First-principles data

Li3LuAs2 (P-3m1); SevenNet-l3i5 (machine-learned potential); enthalpy of formation: -1.0 eV atom⁻¹
AlInSe3 (R3m); r2SCAN+rVV10 (remark: doubtful: it includes the strain energy of another functional's geometry); enthalpy of formation: -0.8 eV atom⁻¹
Heusler SnCo₂Mn; rSCAN; enthalpy of formation: -0.2 eV atom⁻¹; vs experiment: formation enthalpy -0.162 eV per atom (give or take 0.029, at 298 K, by direct synthesis calorimetry)
Mo₅Ti₃ (Imm2); PET-OMAD-S (machine-learned potential); enthalpy of formation: -0.1 eV atom⁻¹
rock-salt yttrium monoselenide; SCAN; enthalpy of formation: -2.0 eV atom⁻¹
TaLaN₂O (Fmmm), Fmmm input geometry; MACE-MPA-0 (machine-learned potential); enthalpy of formation: -2.0 eV atom⁻¹
Mg3Zn4Se7 (R3m); HSE06; enthalpy of formation: -1.1 eV atom⁻¹
Ag₄MgCaSi₂S₈ (Amm2); PET-OMat-S (machine-learned potential); enthalpy of formation: -0.7 eV atom⁻¹
antiperovskite InTi₃N; PET-OMat-S+D3(BJ) (machine-learned potential); enthalpy of formation: -1.0 eV atom⁻¹
Ga₄ZnCd₃Sr₂ (P4̄m2); AM05 (remark: doubtful: it includes the strain energy of another functional's geometry); enthalpy of formation: -0.3 eV atom⁻¹
La2Dy2Ge2O (I4/mmm); r²SCAN; enthalpy of formation: -1.6 eV atom⁻¹
SnPtLaSi (Cmcm); PET-OMat-S (machine-learned potential); enthalpy of formation: -1.0 eV atom⁻¹
IrTaNb₂O₈ (Imm2); LAK (remark: doubtful: it includes the strain energy of another functional's geometry); enthalpy of formation: -2.4 eV atom⁻¹
CaGaSn (P63/mmc); optB88-vdW (remark: doubtful: it includes the strain energy of another functional's geometry); enthalpy of formation: -0.6 eV atom⁻¹
Fe₂TaSc₂ (Cmmm); RPA@r2SCAN; enthalpy of formation: -0.1 eV atom⁻¹
K2NiPbO4 (P2/m), spins ferromagnetic; HSE06 (remark: doubtful: it includes the strain energy of another functional's geometry); enthalpy of formation: -1.2 eV atom⁻¹
Ti₂Sb₂TeSe (Imm2); PET-OMat-S (machine-learned potential); enthalpy of formation: -0.5 eV atom⁻¹
Al₅Cu₂AgNi₂ (C2/m); SevenNet-0 (machine-learned potential); enthalpy of formation: -0.4 eV atom⁻¹
Eu₂O₂Se (P3̄m1); PBEsol; enthalpy of formation: -2.7 eV atom⁻¹
Ge₄Sn₂SeTe₅ (P3m1); r²SCAN (remark: doubtful: it includes the strain energy of another functional's geometry); enthalpy of formation: -0.1 eV atom⁻¹
Al₅Ni₃PtCo (I4/mmm); MACE-MPA-0 (machine-learned potential); enthalpy of formation: -0.7 eV atom⁻¹
LiNCO (R-3); r²SCAN; enthalpy of formation: -0.3 eV atom⁻¹
HfSSe (P6₃mc); SCAN (remark: doubtful: it includes the strain energy of another functional's geometry); enthalpy of formation: -1.6 eV atom⁻¹
SbAl₇As₈ (Pmm2); PET-OMAD-S (machine-learned potential); enthalpy of formation: -0.3 eV atom⁻¹
Al₆IrSm (P4/mmm); PBEsol (remark: not the ground state); enthalpy of formation: -0.5 eV atom⁻¹
Y₃LaSi₄ (Cm), ordering with Cm symmetry, 44% of pairs unlike; PBEsol; enthalpy of formation: -0.9 eV atom⁻¹
Rb2NaMnH6 (P-3m1); HSE06 (remark: doubtful: it includes the strain energy of another functional's geometry); enthalpy of formation: -0.1 eV atom⁻¹
Bi₂GaBa₇O₂ (I4/mmm); PBEsol; enthalpy of formation: -1.4 eV atom⁻¹
ZnGa2SiO6 (P-6m2); r2SCAN+D3(BJ); enthalpy of formation: -2.0 eV atom⁻¹
NiPt₉Ta₂ (P4/mmm); HSE06 (remark: doubtful); enthalpy of formation: -0.7 eV atom⁻¹
Al₅RhNi₂ (P2); r²SCAN; enthalpy of formation: -0.5 eV atom⁻¹
Pt₆Zr₂B (Fm3̄m); AM05; enthalpy of formation: -0.8 eV atom⁻¹